formula; space group; system; theory; remark; result; experiment
NaMnW2O8; P2/c; -; PBE+U; -; net magnetic moment 0.00 μB per atom; -
Rb2NiSn2O6; C2221; -; DFT-r2SCAN; -; net magnetic moment 0.18 μB per atom; -
InGaN2; Cm; +3.6% shear strain between [100] and [010]; PBE0@PBE; -; calculated smallest direct gap 2.047 eV; In0.5Ga0.5N (alloy, wurtzite, P63mc): band gap 1.75 eV (film, 295 K, optical absorption)
Be3ZnO4; Amm2; +1.5% uniaxial strain parallel to [010]; MACE-MPA-0 (machine-learned potential); -; volume 8.7 Å³ per atom; -
LiInSeTe; P3m1; -; DFT-HSE06; -; calculated smallest direct gap 1.222 eV; -
SbB3N4; Pmm2; -; PBE+D3(BJ); -; "density 3.329 g/cm³; mean distance to the nearest neighbour 1.482 Å; lattice constant a 2.637 Å; lattice constant b 6.454 Å; lattice constant c 6.161 Å; mean distance from the Sb site to its 3 nearest neighbours 2.242 Å"; -
Ga4SiO8; C2/m; at 1.5 gigapascals; HSE06@PBE; -; calculated band gap 4.55 eV; -
ordered AlP0.75As0.25; Cm; -3.6% uniaxial strain parallel to [010]; DFT-r2SCAN; -; "hole mass (harmonic mean over directions) 0.341 m_e; energy relative to the unstrained cell 12.07 meV/atom; uniaxial stress, positive in tension -5.163 GPa"; -
W4MoC5; Cm; -1% uniaxial strain along [010]; DFT-PBEsol; -; volume 10.2 Å³ per atom; -
PdTiGe; P4/nmm; -; SevenNet-l3i5 (machine-learned potential); -; formation energy -0.50 eV per atom; -
PdIn; Pm-3m; at 5 GPa; PET-MAD-S 1.6 (machine-learned potential); -; volume 16.9 Å³ per atom; -
ordered Sc0.5In0.5N; R-3m; +3% biaxial strain in (11-20), no Poisson relaxation; DFT-PBEsol; -; "mean distance to the nearest neighbour 2.294 Å; shortest distance from Sc to its first shell of neighbours 2.273 Å; longest distance from Sc to its first shell of neighbours 2.308 Å"; -
ZrTiS4; P-4m2; at 4 GPa; HSE06+D3(BJ); -; calculated band gap 0.87 eV; -
PbRe2O6; R-3m; +2.4% uniaxial strain parallel to [0001]; DFT-PBE; -; mean transverse strain -0.035 %; -
HfZr2O6; P-3m1; -; DFT-PBE; -; calculated smallest direct gap 3.789 eV; -
Pb2HfTiO6; Pmm2; -; DFT-r2SCAN; -; formation energy -2.64 eV per atom; -
rock-salt lanthanum monophosphide; -; -; DFT (LDA); -; bulk modulus 83 GPa; bulk modulus 67 GPa
InGaAl4As6; C222; -1.2% biaxial strain in the (001) plane; DFT-PBEsol; -; volume 23.4 Å³ per atom; -
MnP-type palladium monogermanide; Pnma; -; DFT-PBE; doubtful: it includes the strain energy of another functional's geometry; formation energy -0.42 eV per atom; -
In2Al2P3Sb; Amm2; -; DFT-PBEsol; -; formation energy -0.25 eV per atom; -
V2Fe3CoGa2; R3m; -; DFT-PBEsol; -; net magnetic moment 0.12 μB per atom; -
Co3NiGeSi3; R3; -1% biaxial strain parallel to (0001); DFT-PBEsol; -; "lattice constant a 6.210 Å; lattice constant c 7.821 Å; density 7.483 g/cm³; mean distance to the nearest neighbour 2.305 Å; shortest distance from Co to its first shell of neighbours 2.287 Å; longest distance from Co to its first shell of neighbours 2.767 Å"; -
C14 TaMn2; -; +1.6% biaxial strain in (0001), no Poisson relaxation; DFT-PBEsol; without LO-TO splitting; highest zone-center phonon frequency 292 cm⁻¹; -
TiSi3C4; P-4m2; +2.4% uniaxial strain parallel to [001]; DFT-PBEsol; -; "lattice constant a 3.106 Å; lattice constant c 9.194 Å; density 3.374 g/cm³; mean distance to the nearest neighbour 1.913 Å; shortest distance from Ti to its first shell of neighbours 2.022 Å; longest distance from Ti to its first shell of neighbours 2.022 Å"; -
rock-salt stannous telluride; Fm-3m; +2% biaxial strain in (001), no Poisson relaxation; MACE-MPA-0 (machine-learned potential); -; "energy relative to the unstrained cell 8.154 meV/atom; mean in-plane stress, positive in tension 1.909 GPa"; -
Sr3Hf2PbO9; P-3m1; -; PBE0@PBE; -; calculated band gap 5.62 eV; -
SrMg2Al; P4/mmm; -; PBEsol+D3; doubtful; mean Fermi velocity 5.147 10⁵ m/s; -
PbSi2N4; Cc; -; GFN1-xTB (tight binding); -; mean electron effective mass 0.48 electron masses; -
ZrTaAl4; Imma; in the unit cell of TiTaAl4; DFT-PBE; -; density of states within about 0.4 eV of the Fermi level 0.406 states/eV per atom; -
NbTaW2Mo4; R-3m; -; DFT-PBE; -; density of states within about 0.2 eV of the Fermi level 0.457 states/eV per atom; -
In3Al4P5As2; Cm; [001]–[010] shear strain: +3.6%; HSE06@PBE; -; calculated band gap 1.81 eV; -
Au; Im-3m; -; RPBE; doubtful; density of states within about 0.2 eV of the Fermi level 0.290 states/eV per atom; -